Simulation summary

At the PBEsol level, germanium on the iodine site (site 2 of 4) in Au1 I4 Na1 O12 (space group P1, #1) (on 1 of 8 sublattice sites) (remark: doubtful) shows a calculated largest energy gap near the Fermi level of 1.428 eV. In the lab, undoped Au1 I4 Na1 O12 (P1) shows a band gap of 2.6 eV.

At the r²SCAN+D3(BJ) level, Pb substituting for Ag in CaAgSeCl (space group R-3m) (1 in 8) shows a calculated largest energy gap near the Fermi level of 1.962 eV and a calculated E_LUMO − E_HOMO of 0.000 eV.

At the HLE16 level, arsenic on the sulfur site (site 7 of 8) in zinc sulfide (ZnS) (space group P3m1, #156) (on 1 of 24 sublattice sites) shows a calculated largest energy gap near the Fermi level of 3.098 eV and a calculated E_LUMO − E_HOMO of 0.000 eV. In the lab, undoped ZnS (β, zincblende, F-43m) shows a band gap of 3.84 eV.

According to PBEsol, a neutral vacancy on the oxygen sublattice (site 3 of 6) in Cu3 K2 O12 Se4 (space group P-1, #2) (42-site supercell) has a calculated largest energy gap near the Fermi level of 1.970 eV and a calculated E_LUMO − E_HOMO of 0.000 eV.

At the SCAN level, Re substituting for Li (site 1 of 2) in hexagonal LiO (space group P63/mmc) (1 in 16) shows a calculated largest energy gap near the Fermi level of 1.980 eV and a calculated E_LUMO − E_HOMO of 1.277 eV. In the lab, undoped LiO (P63/mmc) shows an optical gap of 3.0 eV (powder, 295 K, UV/Vis diffuse reflectance).

At the PBE0 level, lanthanum stannate pyrochlore shows a calculated largest energy gap near the Fermi level of 5.139 eV and a calculated E_LUMO − E_HOMO of 5.139 eV. When it is measured, the band gap is 4.3 eV (pyrochlore).

According to HSE06, neutral palladium on the platinum site (site 3 of 4) in Ge2 Pd1 Pt1 Ti2 (space group Pm, #6) (48-site supercell) has a calculated largest energy gap near the Fermi level of 1.151 eV and a calculated E_LUMO − E_HOMO of 1.151 eV.

At the HSE06+D3 level, Hf1 Pt1 S6 Sn1 (space group P3m1, #156) shows a calculated largest energy gap near the Fermi level of 1.587 eV and a calculated E_LUMO − E_HOMO of 1.587 eV.

At the SCAN0 level, fergusonite yttrium niobate (space group C2/c, #15) shows a calculated largest energy gap near the Fermi level of 6.325 eV and a calculated E_LUMO − E_HOMO of 6.325 eV. Measurements on it find a band gap of 4.55 eV (monoclinic fergusonite, powder, UV-vis diffuse reflectance).

According to LDA, β-cristobalite silica (space group I-42d, #122) has a calculated largest energy gap near the Fermi level of 5.632 eV and a calculated E_LUMO − E_HOMO of 5.632 eV. Measurements on SiO2 (phase not stated) find a band gap of 9.0 eV (300 K).

According to HSE06, neutral antimony on the cadmium site (6-fold site) in Cd2 In1 O6 Sb1 (space group R3, #146) (30-site supercell) has a calculated largest energy gap near the Fermi level of 1.366 eV and a calculated E_LUMO − E_HOMO of 0.000 eV.

At the HSE06+D3(BJ) level, a neutral interstitial oxygen atom in In8 S1 Se4 Te3 (space group Pm, #6) (32-site supercell) shows a calculated largest energy gap near the Fermi level of 1.220 eV and a calculated E_LUMO − E_HOMO of 1.220 eV.

At the rVV10 level, sulfur on the selenium site (next to 1 Li and 3 Zn) in Li1 Se2 Tl1 Zn1 (space group P3m1, #156) (on 1 of 12 sublattice sites) shows a calculated largest energy gap near the Fermi level of 0.496 eV and a calculated E_LUMO − E_HOMO of 0.496 eV.

According to HSE06, a neutral Ni-on-Re antisite in NiRe2O8 (space group P-3m1) (33-atom cell) (remark: doubtful) has a calculated largest energy gap near the Fermi level of 1.780 eV, a calculated E_LUMO − E_HOMO of 1.780 eV, a total spin magnetic moment of the cell of 7 μ_B and a max. atomic spin moment m_s of 1.780 μ_B.

According to HSE06, cadmium on the copper site in 2H-YCuO2 (on 1 of 8 sublattice sites) has a calculated largest energy gap near the Fermi level of 1.812 eV, a calculated E_LUMO − E_HOMO of 0.647 eV, a total spin magnetic moment of the cell of 1 μ_B and a max. atomic spin moment m_s of 0.206 μ_B. As measured, undoped YCuO2 (phase not stated) has an optical gap of 3.5 eV.

At the LDA level, a neutral Te-on-Se antisite (site 3 of 3) in Mg2Cd3Se3Te2 (space group Cm) (30-atom cell) shows a calculated largest energy gap near the Fermi level of 0.306 eV and a calculated E_LUMO − E_HOMO of 0.306 eV.

At the vdW-DF-C09 level, Ba1 La1 N1 O1 (space group Pmc21, #26) shows a calculated largest energy gap near the Fermi level of 1.157 eV and a calculated E_LUMO − E_HOMO of 1.157 eV.

At the HSE06 level, a neutral vacancy on the cadmium sublattice (next to 4 Se) in Cd5 Se4 Te1 (space group I-4, #82) (30-site supercell) (remark: doubtful: the run may have ended in a false, metastable or unconverged electronic or spin state) shows a calculated largest energy gap near the Fermi level of 1.573 eV and a calculated E_LUMO − E_HOMO of 0.000 eV. Experimentally, CdSe0.8Te0.2 (alloy, P63mc) has a band gap of 1.56 eV (film, optical absorption).

According to PBEsol, boron on the germanium site in Ge1 O4 Sn1 (space group Cmmm, #65) (on 1 of 8 sublattice sites) has a calculated largest energy gap near the Fermi level of 0.981 eV and a calculated E_LUMO − E_HOMO of 0.000 eV.

At the HSE06 level, Ti substituting for In in InGaAlSb3 (space group P2) (1 in 4) shows a calculated largest energy gap near the Fermi level of 1.095 eV, a calculated E_LUMO − E_HOMO of 1.095 eV, a total spin magnetic moment of the cell of 1 μ_B and a max. atomic spin moment m_s of 0.929 μ_B.

At the HSE06 level, cadmium on the iron site in B20 iron monosilicide (on 1 of 32 sublattice sites) shows a calculated largest energy gap near the Fermi level of 1.241 eV and a calculated E_LUMO − E_HOMO of 1.241 eV. As measured, undoped FeSi (B20, P213) has a band gap of 0.06 eV (approximate value).

At the DD-r²SCANH level, Cu substituting for Mg in MgAl2O4 spinel (space group Fd-3m) (12.5% Cu) (remark: doubtful: the run may have ended in a false, metastable or unconverged electronic or spin state) shows a calculated largest energy gap near the Fermi level of 4.853 eV, a calculated E_LUMO − E_HOMO of 0.000 eV and a max. atomic spin moment m_s of 0.743 μ_B.

According to SOGGA11, copper on the nickel site (site 2 of 2) in kagome-staircase nickel orthovanadate (on 1 of 6 sublattice sites) (remark: doubtful: the moment doesn't fit the electron count, so bands are partly filled on this k-mesh) has a calculated largest energy gap near the Fermi level of 0.425 eV and a calculated E_LUMO − E_HOMO of 0.000 eV. Experimentally, undoped Ni3V2O8 (Kagome staircase, commensurate antiferromagnetic state, Cmce) has a band gap of 2.35 eV (single crystal, 1.6 K, optical absorption).

According to r2SCAN, a neutral vacancy on the sulfur sublattice (site 3 of 7) in Mg2 S7 Zn5 (space group R3m, #160) (42-site supercell) has a calculated largest energy gap near the Fermi level of 2.200 eV and a calculated E_LUMO − E_HOMO of 2.200 eV.